First-principles data

ordered CdSe₀.₅Te₀.₅ (#115) | PBE | Hill-averaged shear modulus G_H: 14.04 GPa | isotropic Young's modulus in the Voigt–Reuss–Hill (VRH) scheme: 37.71 GPa | structural energy difference relative to the P3m1 form: -5.37 meV/atom
ScCu2InO4 (C2/m) | SevenNet-l3i5 (machine-learned potential) | Hill-averaged shear modulus G_H: 36.50 GPa | isotropic Young's modulus in the Voigt–Reuss–Hill (VRH) scheme: 99.75 GPa | Poisson's ratio from the Hill-averaged bulk and shear moduli: 0.366 | aggregate compressional wave velocity V_P: 5.691 km/s | transverse elastic wave velocity in the polycrystal: 2.613 km/s | Debye temperature (elastic): 367.0 K
Co6ZnGeC2 (P4/mmm) | MACE-MPA-0 (machine-learned potential) | Hill-averaged shear modulus G_H: 81.41 GPa | isotropic Young's modulus in the Voigt–Reuss–Hill (VRH) scheme: 216.2 GPa | elastic stiffness constant C11: 388.1 GPa | elastic stiffness constant C12: 120.2 GPa | elastic stiffness constant C13: 128.0 GPa | elastic stiffness constant C33: 358.8 GPa
Ba₂CaSe₆W (#87) | PET-MAD-S 1.6 (machine-learned potential) | Hill-averaged shear modulus G_H: 12.69 GPa | isotropic Young's modulus in the Voigt–Reuss–Hill (VRH) scheme: 35.13 GPa | elastic stiffness constant C11: 69.89 GPa | elastic stiffness constant C12: 38.56 GPa | elastic stiffness constant C13: 37.68 GPa | elastic stiffness constant C33: 91.42 GPa
MgO₂Sr (#166), at 4 GPa | PBE | Hill-averaged shear modulus G_H: 60.95 GPa | isotropic Young's modulus in the Voigt–Reuss–Hill (VRH) scheme: 156.6 GPa | elastic stiffness constant C11: 186.3 GPa | elastic stiffness constant C12: 93.42 GPa | elastic stiffness constant C13: 71.14 GPa
ε-gallium telluride (#187) | rev-vdW-DF2 | Hill-averaged shear modulus G_H: 15.40 GPa | isotropic Young's modulus in the Voigt–Reuss–Hill (VRH) scheme: 38.22 GPa | elastic stiffness constant C11: 67.79 GPa | elastic stiffness constant C12: 20.05 GPa | elastic stiffness constant C13: 9.96 GPa
C₂ISc₃ (#164) | PBEsol | Hill-averaged shear modulus G_H: 70.37 GPa | isotropic Young's modulus in the Voigt–Reuss–Hill (VRH) scheme: 171.8 GPa | elastic stiffness constant C11: 235.9 GPa | elastic stiffness constant C12: 64.25 GPa | elastic stiffness constant C13: 41.39 GPa | elastic stiffness constant C33: 172.2 GPa
ordered ZnS₀.₇₅Te₀.₂₅ (#156) | PBEsol | Hill-averaged shear modulus G_H: 30.50 GPa | isotropic Young's modulus in the Voigt–Reuss–Hill (VRH) scheme: 79.68 GPa | elastic stiffness constant C11: 112.0 GPa | elastic stiffness constant C12: 49.89 GPa | elastic stiffness constant C13: 40.01 GPa
cubic scandium nitride | PBEsol | Hill-averaged shear modulus G_H: 165.7 GPa | isotropic Young's modulus in the Voigt–Reuss–Hill (VRH) scheme: 394.7 GPa | elastic stiffness constant C11: 426.7 GPa | elastic stiffness constant C12: 106.4 GPa | elastic stiffness constant C44: 169.4 GPa | Poisson's ratio from the Hill-averaged bulk and shear moduli: 0.191
KSb₂ (#227) | PET-OMAD-S (machine-learned potential) | Hill-averaged shear modulus G_H: 17.28 GPa | isotropic Young's modulus in the Voigt–Reuss–Hill (VRH) scheme: 44.64 GPa | elastic stiffness constant C11: 53.58 GPa | elastic stiffness constant C12: 26.74 GPa | elastic stiffness constant C44: 20.47 GPa | Poisson's ratio from the Hill-averaged bulk and shear moduli: 0.291
HgCdSe2 (P3m1), on the lattice of HgZnSe2 | PET-OMat-S (machine-learned potential) | Hill-averaged shear modulus G_H: 9.04 GPa | isotropic Young's modulus in the Voigt–Reuss–Hill (VRH) scheme: 26.03 GPa | elastic stiffness constant C11: 82.34 GPa | elastic stiffness constant C12: 69.66 GPa | elastic stiffness constant C13: 61.73 GPa | elastic stiffness constant C33: 102.2 GPa
C₂MoTa (#123) | PET-MAD-S 1.6 (machine-learned potential) | Hill-averaged shear modulus G_H: 120.6 GPa | isotropic Young's modulus in the Voigt–Reuss–Hill (VRH) scheme: 316.9 GPa | elastic stiffness constant C11: 426.5 GPa | elastic stiffness constant C12: 308.6 GPa | elastic stiffness constant C13: 112.4 GPa | elastic stiffness constant C33: 626.8 GPa
GeHf₂SiV₂ (#99) | SevenNet-l3i5 (machine-learned potential) | Hill-averaged shear modulus G_H: 41.56 GPa | isotropic Young's modulus in the Voigt–Reuss–Hill (VRH) scheme: 114.0 GPa | elastic stiffness constant C11: 179.0 GPa | elastic stiffness constant C12: 166.2 GPa | elastic stiffness constant C13: 94.22 GPa | elastic stiffness constant C33: 264.3 GPa
Nb4TaC2N3 (P-6m2) | PET-OMat-S (machine-learned potential) | Hill-averaged shear modulus G_H: 172.6 GPa | isotropic Young's modulus in the Voigt–Reuss–Hill (VRH) scheme: 433.0 GPa | elastic stiffness constant C11: 514.1 GPa | elastic stiffness constant C12: 167.8 GPa | elastic stiffness constant C13: 152.2 GPa | elastic stiffness constant C33: 688.0 GPa
GaInSc₂Se₆ (#146) | SevenNet-l3i5 (machine-learned potential) | Hill-averaged shear modulus G_H: 12.68 GPa | isotropic Young's modulus in the Voigt–Reuss–Hill (VRH) scheme: 34.00 GPa | elastic stiffness constant C11: 76.81 GPa | elastic stiffness constant C12: 40.87 GPa | elastic stiffness constant C13: 20.84 GPa | elastic stiffness constant C33: 35.86 GPa
6H-silicon carbide (#186) | GFN1-xTB (tight binding) | Hill-averaged shear modulus G_H: 135.7 GPa | isotropic Young's modulus in the Voigt–Reuss–Hill (VRH) scheme: 333.2 GPa | elastic stiffness constant C11: 399.1 GPa | elastic stiffness constant C12: 125.5 GPa | elastic stiffness constant C13: 84.57 GPa; vs measured: shear modulus 195 GPa (α (mainly 6H), ceramic, hot-pressed, Al-based sintering aid, ultrasonic wave speeds), Young's modulus 450 GPa (6H, approximate value), C11 500 GPa (6H, 70 to 300 K), C12 92 GPa (6H, 300 K, ultrasonic resonance), C13 52 GPa (6-layer polytype, single crystal, 300 K)